First-principles data

When Zr<sub>3</sub>STe<sub>5</sub> (space group P3m1, No. 156) is calculated with vdW-DF3-opt2, the enthalpy of formation is -1.0 eV/atom.
When Ba<sub>3</sub>As<sub>2</sub>P<sub>4</sub>N<sub>8</sub>O<sub>6</sub> (space group P-1, No. 2) (-1.2% [001] uniaxial strain) is calculated with PBEsol, the theoretical E<sub>gap</sub> is 3.6 eV.
When potassium ozonide (KO<sub>3</sub>) (space group P2<sub>1</sub>, No. 4) is calculated with r2SCAN, the volume is 15 Å3/atom. When KO3 (I4/mcm) is measured, the volume is 16.35 Å³/atom (diffraction).
We ran HSE06 on ordered Sn<sub>0.5</sub>Ge<sub>1.5</sub>C (space group P3m1, No. 156) and found that its enthalpy of formation is 0.7 eV/atom.
We ran rVV10+SOC on TlMgAsCl<sub>6</sub> (space group P312, No. 149) (lattice fixed to that of MgTlSbCl<sub>6</sub>) (remark: doubtful: it relaxed to a cell whose proportions differ from the given one's by over 8%) and found that its min. optical phonon freq. at Γ (imag. as negative) is 34.16 cm^-1.
When RbOsF6 (space group R-3) (on the lattice of KOsF6) is calculated with HSE06, the largest single-site spin moment (m<sub>max</sub>) is 1.723 Bohr magnetons.
When Pb2SBr2 (space group R-3m) is calculated with rVV10, the orientationally averaged effective hole mass (harmonic average) is 0.437 m_e, the isotropic shear modulus μ (Hill approximation) is 12.43 GPa, the Young's modulus (Voigt–Reuss–Hill average) is 32.18 GPa, the single-crystal elastic constant C11 is 50.89 GPa and the single-crystal elastic constant C12 is 17.22 GPa.
When Y2ZrIr3 (space group P-3m1) is calculated with BLYP (remark: doubtful: it includes the strain energy of another functional's geometry), the enthalpy of formation is -1.0 eV/atom.
When Ag<sub>2</sub>CoPd<sub>3</sub> (space group P4/mmm, No. 123) is calculated with PBEsol+DMFT, the largest long-lived d-shell local moment in the paramagnetic state is 1.892 Bohr magnetons and the largest equal-time local magnetic moment of any d shell is 1.983 Bohr magnetons.
When CdLa (space group Cmcm, No. 63) is calculated with LAK, the DOS within ~0.2 eV of E<sub>F</sub> is 1.017 states/eV per atom and the mean Fermi speed is 3.461 10⁵ m/s.
We ran HSE06 on PbZnSe2 (space group Cm) and found that its average of the 4 shortest interatomic distances from the Pb site is 2.985 Å.
When Sc2TiTe4 (space group Cmmm) (on the lattice of Sc2HfTe4) is calculated with PBEsol (remark: without LO-TO splitting), the top zone-centre optical mode is 242 cm^-1.
When hexagonal SnMn<sub>3</sub> is calculated with HSE06, the min. optical phonon freq. at Γ (imag. as negative) is 96.51 cm^-1.
When GaAsSSe3 (space group P1) is calculated with PBEsol (remark: doubtful), the static dielectric constant κ is 18.
We ran PBEsol on Pd<sub>8</sub>NbHf<sub>3</sub> (space group C2/m, No. 12) (lattice fixed to that of NbV<sub>3</sub>Pd<sub>8</sub>) and found that its average nearest-neighbor distance is 2.686 Å and its average of the 12 shortest interatomic distances from the Hf site is 2.725 Å.
We ran optB86b-vdW on IrFe<sub>4</sub> (space group I4/m, No. 87) (remark: doubtful: it includes the strain energy of another functional's geometry) and found that its enthalpy of formation is 0.0 eV/atom.